First-principles data

At the GFN1-xTB (tight binding) level, orthorhombic Sn3Si3Ge10 (Imm2, No. 44) shows a volume of 25.2 A^3/atom.

According to PBEsol, cubic palladium (Pd) (Fm-3m, No. 225) has a volume of 14.5 A^3/atom. Experimentally, Pd (Fm-3m) has a volume of 14.75 Å³/atom (diffraction).

According to PBEsol, corundum-type indium sulphide has a volume of 21.9 A^3/atom. When it is measured, the volume is 21.83 Å³/atom (diffraction).

At the PET-OMat-S (machine-learned potential) level, cubic Mn3Fe (Pm-3m, No. 221) shows a volume of 11.3 A^3/atom.

According to PET-OMAD-S (machine-learned potential), WC-type niobium(III) nitride has a volume of 10.7 A^3/atom. Experiment gives it a volume of 10.44 Å³/atom (diffraction).

At the EAM (force field) level, orthorhombic ZrTa2Au (Ama2, No. 40) shows a volume of 20.1 A^3/atom.

At the PET-OMat-S (machine-learned potential) level, δ-tungsten mononitride (P-6m2, No. 187) shows a volume of 10.4 A^3/atom. In experiments on it, the volume is 10.23 Å³/atom (diffraction).

According to optB88-vdW, cubic Al3Co (Pm-3m, No. 221) has a volume of 13.6 A^3/atom.

According to SevenNet-l3i5 (machine-learned potential), trigonal Cd2STe (P3m1, No. 156) has a volume of 31.0 A^3/atom.

At the PBE level, GeSi2O6 (C2) shows a volume of 13.6 A^3/atom.

According to MACE-MPA-0 (machine-learned potential), Au3Bi (Pmmn) has a volume of 21.6 A^3/atom.

At the r2SCAN level, α-tungsten monoboride shows a volume of 10.4 A^3/atom. In the lab, WB (I41/amd) shows a volume of 10.27 Å³/atom (diffraction).

At the r2SCAN level, monoclinic ZnCd2Hg3S3Te3 (Cm, No. 8) shows a volume of 29.3 A^3/atom.

According to MACE-MPA-0 (machine-learned potential), cubic Mg3Ru2 (P4132, No. 213) has a volume of 16.9 A^3/atom. As measured, Mg3Ru2 (P4132) has a volume of 16.63 Å³/atom (diffraction).

According to PET-OMat-S (machine-learned potential), NbAs2 (I4/mmm) has a volume of 17.1 A^3/atom. Measurements on NbAs2 (C2/m) find a volume of 18.01 Å³/atom (295 K, diffraction).

According to PBEsol, monoclinic SnSi3O8 (C2, No. 5) has a volume of 15.6 A^3/atom.

At the vdW-DF-cx level, tetragonal stannic fluoride (SnF4) (I4/mmm, No. 139) shows a volume of 13.9 A^3/atom. In the lab, SnF4 (I4/mmm) shows a volume of 13.01 Å³/atom (diffraction).

At the PBE level, CuO (P42/mmc) shows a volume of 11.3 A^3/atom. When CuO (C2/c) is measured, the volume is 10.13 Å³/atom (diffraction).

According to PBEsol, tetragonal Pd5Au3 (I4/mmm, No. 139) has a volume of 15.4 A^3/atom.

At the PBEsol level, Fe2W2Ni (Cmmm) shows a volume of 12.3 A^3/atom.

According to PET-OMAD-S (machine-learned potential), trigonal Pb3SSeTe (P3m1, No. 156) has a volume of 29.1 A^3/atom.

At the PBEsol level, Al2SbAs (P3m1) shows a volume of 26.0 A^3/atom.

According to PBE, monoclinic Pt2Ni3 (C2/m, No. 12) has a volume of 13.0 A^3/atom.

According to GFN1-xTB (tight binding), monoclinic In3AsP2 (Cc, No. 9) has a volume of 27.0 A^3/atom.

At the SevenNet-0 (machine-learned potential) level, GaBSb2 (R3m) shows a volume of 22.9 A^3/atom.

At the PET-OMat-S+D3(BJ) (machine-learned potential) level, trigonal MgZnSe2 (P3m1, No. 156) shows a volume of 24.3 A^3/atom.

At the SevenNet-l3i5+D3(BJ) (machine-learned potential) level, tetragonal LiCuBr2 (P-4m2, No. 115) shows a volume of 21.6 A^3/atom.

According to SevenNet-0 (machine-learned potential), ZrTiSi4 (C2/m) has a volume of 15.6 A^3/atom.

At the PBEsol level, orthorhombic In3GaP4 (Amm2, No. 38) shows a volume of 24.0 A^3/atom.

According to PBEsol, HfZrO4 (Pc) has a volume of 11.1 A^3/atom.

At the LDA level, trigonal InGaNAs (P3m1, No. 156) shows a volume of 17.9 A^3/atom.

At the PET-OMat-S (machine-learned potential) level, tetragonal TaNbRu3Co3 (P4mm, No. 99) shows a volume of 13.5 A^3/atom.